{"compound": "La1 Rh1 Sn2", "space_group": "R-3m", "system": "Pd-for-Rh substitution, 1/8 substitution", "method": "SevenNet-l3i5 (machine-learned potential)", "substitutional energy [eV]": -0.04}
{"compound": "Hf1 In1 N1 Ti1(11-20) surface", "space_group": "P-3m1", "system": "7.9 Å slab", "method": "optB88-vdW", "remark": "doubtful: it includes the strain energy of another functional's geometry", "surface formation energy [J m-2]": 1.89}
{"compound": "Gd1 O4 V2", "space_group": "I4_1/amd", "method": "PBEsol", "remark": "not the ground state", "density of electronic states g(E) within roughly 0.4 eV on either side of the Fermi level [states/eV per atom]": 0.589, "spin polarization P close to the Fermi level [%]": 13.70, "highest spin magnetic moment among all atomic sites [μ_B]": 6.800}
{"compound": "Ga4 Hg1 P4 Se1(11-20) surface", "space_group": "R3m", "system": "3.9 Å slab", "method": "r2SCAN", "IP [eV]": 5.86}
{"compound": "Cu2 Ni1 Rh1(100) surface", "space_group": "I-4m2", "system": "3.6 Å slab", "method": "LDA", "remark": "doubtful: it includes the strain energy of another functional's geometry", "surface formation energy [J m-2]": 2.52}
{"compound": "Al5 Nb1 Rh4(110) surface", "space_group": "P4/mmm", "system": "4.2 Å slab", "method": "PBEsol", "surface formation energy [J m-2]": 2.11}
{"compound": "Al1 Pd2(001) surface", "space_group": "Pnma", "system": "3.9 Å slab", "method": "PBEsol", "surface formation energy [J m-2]": 1.93}
{"compound": "As4 Ga3 In3 P2", "space_group": "C222", "method": "r2SCAN", "formation energy from the elements [eV/atom]": -0.40}
{"compound": "Ta2NbAg6", "space_group": "R-3m", "method": "HSE06", "formation energy from the elements [eV/atom]": 0.35}
{"compound": "ordered ZrCuSi0.5Ge0.5As", "space_group": "P-4m2", "method": "SOGGA", "ΔE_mix vs. P4/nmm ZrCuGeAs and P4/nmm ZrCuSiAs [meV atom⁻¹]": 2.320}
{"compound": "Au3 Ba4", "system": "(10-11) slab, about 9 Å thick, with calcium in place of the outermost barium", "method": "r2SCAN", "work function φ [eV]": 2.71}
{"compound": "Au1 Mg1 Sr2", "space_group": "P4/mmm", "method": "PET-OMat-S (machine-learned potential)", "stiffness matrix element C44 [GPa]": 16.51, "νH": 0.311, "longitudinal acoustic velocity (polycrystalline average) [km s⁻¹]": 2.827, "vt (polycrystal) [km s⁻¹]": 1.482, "ΘD (elastic) [K]": 154.8}
{"compound": "Fe4 Mn3", "space_group": "R3m", "method": "r2SCAN", "remark": "not the ground state", "lattice parameter a [Å]": 2.641, "c lattice constant [Å]": 44.46}
{"compound": "Ca2CoTeO6", "space_group": "P21/c", "method": "WC", "highest spin magnetic moment among all atomic sites [μ_B]": 2.502, "measured": "ordered moment = 2.37 μB (for Co, 2.2 K, neutron powder diffraction)"}
{"compound": "Ag1 Au4 Cu2", "space_group": "Pbam", "system": "neutral Cu-on-Au antisite defect (11-fold site), 28-atom cell, μi = μi(pure element)", "method": "MACE-MPA-0 (machine-learned potential)", "E_f [eV]": 0.32}
{"compound": "Ni5PdC2", "space_group": "C2", "method": "r2SCAN+rVV10", "density of electronic states g(E) within roughly 0.4 eV on either side of the Fermi level [states/eV per atom]": 0.551}